H2P2ZrO6 (P-3); HISS; calculated E_g 7.22 eV
LuFCl2 (C2/c), pressurized to 16 GPa; DSH; calculated E_g 7.69 eV
β-CuCNS (R3m); HSE06; calculated E_g 3.53 eV [lab value: band gap 3.6 eV (beta, hexagonal (rhombohedral), powder, UV-visible absorption)]
Zn3CuTe4 (P-43m), +1% isotropic strain within the (110) plane; TM; calculated E_g 0.00 eV